{"formula": "CdSnN2 (cadmium tin nitride)", "sg": "#156", "case": "at 3 GPa", "xc": "PW91", "computed Eg [eV]": 0.00}
{"formula": "SrFe2P4O14", "sg": "P-1", "xc": "PBE+U", "average volume per atom [Å³ per atom]": 12.8, "experimental value": "volume = 12.15 Å³/atom (298 K, diffraction)"}
{"formula": "tantalum oxide (Ta6O)", "sg": "#12", "case": "-3% biaxial strain in the (001) plane, other dimensions held", "xc": "DFT-PBEsol", "electronic density of states near the Fermi level (within about 0.2 eV) [states/eV per atom]": 0.514, "energy difference ΔE with respect to the unstrained lattice [meV/atom]": 51.35, "average in-plane normal stress (+ tensile, − compressive) [GPa]": -18.12}
{"formula": "vacancy-ordered double perovskite K2PtBr6", "sg": "Fm-3m", "case": "-1.5% biaxial strain in the (001) plane", "xc": "DFT (LDA)", "energy difference ΔE with respect to the unstrained lattice [meV/atom]": 1.386, "average in-plane normal stress (+ tensile, − compressive) [GPa]": -0.527}
{"formula": "MnPS3 (manganese phosphorus trisulfide)", "case": "sheet", "xc": "DFT-HSE06", "remark": "not the ground state", "computed Eg [eV]": 1.97}
{"formula": "strontium titanium ruthenium oxide (Sr2TiRuO6)", "sg": "#123", "case": "-0.75% biaxial strain in the (001) plane", "xc": "SevenNet-0 (machine-learned potential)", "average volume per atom [Å³ per atom]": 12.3}
{"formula": "Zn-Ag compound ZnAg3", "sg": "#65", "xc": "PET-OMat-S (machine-learned potential)", "K0 [GPa]": 86}
{"formula": "Co-Cu compound CoCu3", "sg": "#65", "case": "+3% uniaxial strain along [100]", "xc": "DFT-PBEsol", "maximum first-shell bond length around copper [Å]": 2.602, "⟨ε⊥⟩ [%]": -0.957}
{"formula": "EuSrNF", "sg": "#160", "xc": "SevenNet-0 (machine-learned potential)", "G_VRH [GPa]": 31.70, "VRH-averaged elastic modulus E [GPa]": 80.89, "C11 [GPa]": 112.2, "C12 [GPa]": 40.15, "C13 [GPa]": 35.41, "C33 [GPa]": 97.06}
{"formula": "In5Ga3Te3Se5", "sg": "Cm", "xc": "PBE+D3(BJ)", "unit cell dimension a [Å]": 33.93, "b [Å]": 4.048, "unit cell dimension c [Å]": 7.040, "mass density [g cm⁻³]": 5.467, "average nearest-neighbor distance ⟨dNN⟩ [Å]": 2.615, "angle β between the conventional lattice vectors a and c [deg]": 101.3}
{"formula": "magnesium tin arsenide (MgSnAs2)", "sg": "#46", "case": "on the lattice of MgSnSb2", "xc": "DFT-r2SCAN", "electronic density of states near the Fermi level (within about 0.2 eV) [states/eV per atom]": 0.443}
{"formula": "anti-Ruddlesden-Popper Ba4Sb2O", "sg": "#139", "xc": "RPBE", "directionally averaged hole effective mass (harmonic mean) [m₀]": 0.297}
{"formula": "W-Ag compound W3Ag", "sg": "#10", "xc": "DFT-PBE", "ν (Hill average)": 0.360, "longitudinal sound velocity vl (polycrystalline) [km s⁻¹]": 4.474, "vt (polycrystal) [km s⁻¹]": 2.092, "Debye temperature from elastic constants [K]": 275.7}
{"formula": "GeSi6C", "sg": "#6", "case": "+2.4% uniaxial strain along [010]", "xc": "RPBE", "electronic density of states near the Fermi level (within about 0.2 eV) [states/eV per atom]": 0.077}
{"formula": "tetragonal sodium niobium oxide", "sg": "#127", "xc": "DFT-PBEsol", "ΔHf [eV/atom]": -2.60, "experimental value": "NaNbO3 (Pbcm): formation enthalpy = -1315.9 kJ/mol, or -2.7277 eV/atom (298 K)"}
{"formula": "Al2S3 (aluminium sulfide)", "sg": "#12", "xc": "HSE06@PBE", "computed minimum direct band gap [eV]": 2.709, "experimental value": "Al2S3 (α, P61): band gap = 4.1 eV (300 K)"}
{"formula": "GaAl2N3", "sg": "Immm", "xc": "DFT (LDA)", "computed Eg [eV]": 2.52, "experimental value": "GaAl2N3 (alloy, P63mc): band gap = 4.87 eV (film, optical transmittance and reflectance)"}
{"formula": "Ti-Mo-Cu compound TiMoCu", "sg": "#216", "case": "on the lattice of TiMoAl", "xc": "DFT-PBEsol", "net spin moment [μB/atom]": 0.91}
{"formula": "Al4B3P7", "sg": "#8", "case": "-0.5% biaxial strain in the (001) plane", "xc": "DFT-PBE", "remark": "doubtful", "directionally averaged hole effective mass (harmonic mean) [m₀]": 0.355}
{"formula": "HfNb2TaC4", "sg": "R3m", "xc": "DFT-r2SCAN", "average volume per atom [Å³ per atom]": 11.5}
{"formula": "sodium tantalum niobium oxide (Na2TaNbO6)", "sg": "#5", "xc": "HSE06@PBE", "computed minimum direct band gap [eV]": 5.953}
{"formula": "24R-SiC", "sg": "R3m", "xc": "DFT (LDA)", "average volume per atom [Å³ per atom]": 10.2, "experimental value": "volume = 10.37 Å³/atom (24-layer polytype, diffraction)"}
{"formula": "lead strontium titanium oxide (PbSrTi2O6)", "sg": "#99", "xc": "DFT-PBE", "remark": "without LO-TO splitting", "highest optical phonon frequency at Γ [cm-1]": 773}
{"formula": "CuPt-ordered InP0.5As0.5", "case": "-0.5% uniaxial strain along [0001]", "xc": "DFT (LDA)", "remark": "without LO-TO splitting", "highest optical phonon frequency at Γ [cm-1]": 313}